Simulation summary

Formula & Symmetry & Case & Method & Result & measured \\
\hline
triclinic InBi$_7$Ag$_8$K$_8$Cl$_{40}$ & P-1 & (1 0 -1) surface plane & r2SCAN & surface formation energy 0.13 J m-2 & - \\
tetragonal InRu$_2$Gd$_2$ & P4/mbm & - & r2SCAN & mass density 9.73 g/cm^3; formation energy ΔE$_{cp}$ relative to the most competing phases 60 meV per atom; cohesive energy 4.95 eV atom⁻¹; N(E$_F$) 0.61 per eV per atom & - \\
orthorhombic NiGdSi$_2$ & Cmcm & - & r2SCAN & largest atomic magnetic moment 7.08 μ_B; magnetization 0.00 T; abs(P(E$_F$)) 0.00 %; ferromagnetic stabilization energy relative to the lowest competing magnetic order -7 meV per magnetic atom & - \\
Sc5Si3 & P63/mcm & (11-22) surface & r2SCAN+rVV10 & surface formation energy 1.67 J m-2 & - \\
orthorhombic Ga$_4$PtCa & Cmcm & (0 2 1) surface plane & r2SCAN+rVV10 & E$_{vac}$ − E$_F$ 3.58 eV & - \\
SmCuAl3 & I4mm & - & r2SCAN & mass density 5.30 g/cm^3; formation energy ΔE$_{cp}$ relative to the most competing phases -21 meV per atom; N(E$_F$) 0.24 per eV per atom & - \\
NiSnF4 & P-1 & - & HSE06 & E$_{form}$ -2.35 eV atom⁻¹ & - \\
orthorhombic SrKP & Pnma & - & r2SCAN & E$_{form}$ -0.92 eV atom⁻¹ & - \\
K2Hg2NiBr8 & C2/m & - & r2SCAN+rVV10 & largest atomic magnetic moment 1.57 μ_B; magnetization 0.00 T; ferromagnetic stabilization energy relative to the lowest competing magnetic order -6 meV per magnetic atom & - \\
monoclinic Al$_2$W$_3$GeSi$_3$ & C2 & - & r2SCAN & E$_{form}$ -0.19 eV atom⁻¹ & - \\
orthorhombic Ta$_3$Hf$_2$B$_6$ & Cmmm & - & r2SCAN & E$_{form}$ -0.84 eV atom⁻¹ & - \\
CuPt2S4 & P2/m & neutral S vacancy, S-rich & HSE06 & ΔE$_f$ 1.64 eV & - \\
triclinic Bi$_{16}$FeMg$_7$Ca$_{16}$ & P1 & - & r2SCAN+rVV10 & modulus of elasticity in shear 21 GPa; modulus of elasticity in tension 53 GPa & - \\
cubic AlF$_3$ & Pm-3m & - & r2SCAN & mass density 3.00 g/cm^3; formation energy ΔE$_{cp}$ relative to the most competing phases 10 meV per atom; cohesive energy 5.42 eV atom⁻¹ & AlF3 (R-3c): density = 3.2 g/cm³, cohesive energy = 5.3571 eV per atom (298.15 K, enthalpy of atomisation at 298 K) \\
NiGe & Pm-3m & - & r2SCAN & net magnetization 0.00 μ_B/atom & - \\
rhombohedral TiMgN$_2$ & R-3m & - & HSE06 & E$_{form}$ -1.45 eV atom⁻¹ & - \\
Ba3PdAs2 & Pnma & (101) surface & r2SCAN+rVV10 & E$_{vac}$ − E$_F$ 2.17 eV & - \\
Ba6Mg11F34 & P-1 & - & r2SCAN & volume per atom 13.2 Å3/atom & volume = 13.25 Å³/atom (diffraction) \\
hexagonal GaNb$_3$C$_2$ & P6$_3$/mmc & (10-10) surface plane & RPBE & ΔE_H (RPBE) -0.28 eV; OH adsorption energy (RPBE) -1.007 eV; RPBE adsorption energy difference ΔE_H − ΔE_OH 0.73 eV & - \\
tetragonal Zn$_7$CdTl$_{24}$Cl$_{40}$ & I-4m2 & (1 0 1) surface plane & r2SCAN & surface formation energy 0.17 J m-2 & - \\
rhombohedral TaSr$_3$NaO$_6$ & R-3c & - & r2SCAN+U ΔSCF & ΔE$_{Stokes}$(Ce³⁺) 0.35 eV & - \\
tetragonal Be$_3$Rh$_4$Si & I4/mmm & (1 1 2) surface plane & r2SCAN & E$_{vac}$ − E$_F$ 4.52 eV & - \\
Nb3Al2 & P4/mbm & - & r2SCAN & E$_{form}$ -0.33 eV atom⁻¹ & - \\
hexagonal KGeAs & P6$_3$mc & (11-20) surface plane & r2SCAN & surface formation energy 0.51 J m-2 & - \\